DFT results

[HSE06] monoclinic indium(II) selenide: calculated band gap = 1.12 eV [measured: InSe (R3m): band gap = 1.26 eV (300 K, Photoluminescence)]
[PBE] Lu2Ge2O5 (P-3m1, no. 164), under an applied pressure of 6 GPa (remark: doubtful): V/N = 13.4 A^3/atom
[PBE] Ta5NbC2N4 (Cm, no. 8): V/N = 11.8 A^3/atom
[LDA] Ge3Si3N8 (R3, no. 146), biaxial ε_∥ = +1.5%, (0001) plane: E_strain = 7.369 meV per atom, average in-plane stress (tensile positive) = 7.731 GPa
[MACE-MPA-0 (machine-learned potential)] Ni6InAs (P4/mmm), +1.2% biaxial strain in the (100) plane: V/N = 12.4 A^3/atom
[PET-OMat-S+D3(BJ) (machine-learned potential)] Hf3ZrO8 (Amm2, no. 38), biaxial ε_∥ = +0.75%, (001) plane: V/N = 11.2 A^3/atom
[PBE] SnGeSi2O8 (P2/m), +2.4% biaxial strain in the (001) plane: V/N = 9.8 A^3/atom
[PW91] Ni2GeSi (P2_1/m, no. 11), under an applied pressure of 5 GPa: V/N = 12.7 A^3/atom
[MACE-MPA-0 (machine-learned potential)] MnB2 (P6/mmm), on the lattice of TiB2 (remark: without LO-TO splitting): highest optical phonon frequency at Γ = 777 cm⁻¹
[LDA] InAl5N5As (P3m1, no. 156), keeping the GaAl5N5As lattice: average DOS within approximately ±0.4 eV of the Fermi level = 0.142 states/eV per atom
[PBEsol] Pd2AuAg (C2/m, no. 12), under an applied pressure of 5 GPa: N(E_F) = 0.562 states/eV per atom, Fermi velocity averaged over the Fermi surface = 5.430 10⁵ m/s
[AIREBO (force field)] carbon (C), atomically thin sheet (remark: without LO-TO splitting): highest optical phonon frequency at Γ = 1766 cm⁻¹